Simulation summary

## monoclinic Rb2WO4 (rubidium tungstate) (space group C2/m, no. 12)
hybrid DFT (HSE06) results
calculated direct gap Eg^dir: 6.22 eV
calculated electronic band gap Eg with SOC included: 6.09 eV
density: 4.72 g/cm^3
formation energy ΔEcp relative to the most competing phases: -145 meV per atom

## CaAs2O6 (space group P-31m)
PBE0 results
calculated direct gap Eg^dir: 6.91 eV
calculated electronic band gap Eg with SOC included: 6.60 eV
density: 4.60 g/cm^3
formation energy ΔEcp relative to the most competing phases: -69 meV per atom

## brookite TiO2 (space group Pbca)
hybrid DFT (HSE06) results
calculated direct gap Eg^dir: 3.91 eV
density: 4.16 g/cm^3
formation energy ΔEcp relative to the most competing phases: 17 meV per atom
observed: band gap 3.0 eV (brookite), density 4.17 g/cm³ (brookite, theoretical density)

## cubic Os6Sr4O19 (space group I23, no. 197)
hybrid DFT (HSE06) results
calculated direct gap Eg^dir: 1.23 eV

## tetragonal CoBa3O5 (space group P4/ncc, no. 130)
hybrid DFT (HSE06) results
calculated direct gap Eg^dir: 2.16 eV
calculated electronic band gap Eg with SOC included: 2.15 eV

## stillwellite-type barium borophosphate
hybrid DFT (HSE06) results
calculated direct gap Eg^dir: 7.60 eV

## cubic Y3LaO6 (space group Ia-3, no. 206)
hybrid DFT (HSE06) results
calculated direct gap Eg^dir: 5.56 eV
calculated electronic band gap Eg with SOC included: 5.46 eV
density: 5.32 g/cm^3
formation energy ΔEcp relative to the most competing phases: 26 meV per atom

## chalcopyrite ZnSnP2 (space group I-42d)
hybrid DFT (HSE06) results
calculated direct gap Eg^dir: 1.73 eV
observed: band gap 1.6 eV (chalcopyrite, direct, approximate value)

## monoclinic Pt2MnSe6 (space group C2/m, no. 12)
hybrid DFT (HSE06) results
calculated direct gap Eg^dir: 0.70 eV
calculated electronic band gap Eg with SOC included: 0.62 eV

## chalcopyrite zinc germanium phosphide (space group I-42d, no. 122)
hybrid DFT (HSE06) results
calculated direct gap Eg^dir: 2.06 eV
calculated electronic band gap Eg with SOC included: 1.92 eV
density: 4.13 g/cm^3
formation energy ΔEcp relative to the most competing phases: -36 meV per atom
observed: smallest direct gap 2.34 eV (chalcopyrite, 298 K, at Gamma), band gap 2.2 eV (chalcopyrite, 298 K), density 4.17 g/cm³ (chalcopyrite)

## monoclinic In2Cu2SiS6 (space group C2, no. 5)
hybrid DFT (HSE06) results
calculated direct gap Eg^dir: 2.08 eV

## orthorhombic InMg2PN4 (space group Pmn2_1, no. 31)
HSE06+D3 results
calculated direct gap Eg^dir: 3.49 eV
density: 4.51 g/cm^3
formation energy ΔEcp relative to the most competing phases: 9 meV per atom

## orthorhombic Cs2S3 (dicesium trisulfide) (space group Cmc2_1, no. 36)
hybrid DFT (HSE06) results
calculated direct gap Eg^dir: 2.48 eV
calculated electronic band gap Eg with SOC included: 2.42 eV

## La2ZnTiO6 (space group P21/c)
hybrid DFT (HSE06) results
calculated direct gap Eg^dir: 4.75 eV
density: 6.56 g/cm^3
formation energy ΔEcp relative to the most competing phases: 25 meV per atom
observed: band gap 3.9 eV (powder, diffuse reflectance)

## monoclinic Zn3Mo2O11Te (space group C2/m, no. 12)
r2SCAN+U results
calculated direct gap Eg^dir: 3.36 eV
calculated electronic band gap Eg with SOC included: 3.36 eV

## tetragonal ordered Hg0.2Cd0.8Te (space group I-4, no. 82)
hybrid DFT (HSE06) results
calculated direct gap Eg^dir: 1.24 eV
calculated electronic band gap Eg with SOC included: 0.93 eV
observed: Hg0.2Cd0.8Te (alloy, F-43m): band gap 1.05 eV (300 K, optical transmission)

## Ga2Si2O7 (space group C2/c)
hybrid DFT (HSE06) results
calculated direct gap Eg^dir: 6.06 eV

## Cs2GeSe3 (space group C2/m)
hybrid DFT (HSE06) results
calculated direct gap Eg^dir: 2.78 eV

## rhombohedral AgAsS2 (space group R-3, no. 148)
hybrid DFT (HSE06) results
calculated direct gap Eg^dir: 2.34 eV
observed: AgAsS2 (phase not stated): smallest direct gap 2.14 eV (293 K, photoconductivity spectral maximum)

## CaGe2O5 (space group Pbam)
r2SCANh results
calculated direct gap Eg^dir: 4.79 eV
calculated electronic band gap Eg with SOC included: 4.79 eV
density: 5.12 g/cm^3
formation energy ΔEcp relative to the most competing phases: -10 meV per atom
observed: CaGe2O5 (phase not stated): density 4.86 g/cm³

## AgZnGaS3 (space group Cm)
hybrid DFT (HSE06) results
calculated direct gap Eg^dir: 1.98 eV
calculated electronic band gap Eg with SOC included: 1.93 eV

## tetragonal BeHg3S4 (space group I-42m, no. 121)
hybrid DFT (HSE06) results
calculated direct gap Eg^dir: 1.38 eV

## triclinic Mg3La2SrSb2O12 (space group P1, no. 1)
r2SCANh results
calculated direct gap Eg^dir: 5.33 eV
density: 5.95 g/cm^3
formation energy ΔEcp relative to the most competing phases: 35 meV per atom

## rhombohedral ScBi3S6 (space group R-3, no. 148)
hybrid DFT (HSE06) results
calculated direct gap Eg^dir: 2.36 eV
calculated electronic band gap Eg with SOC included: 1.78 eV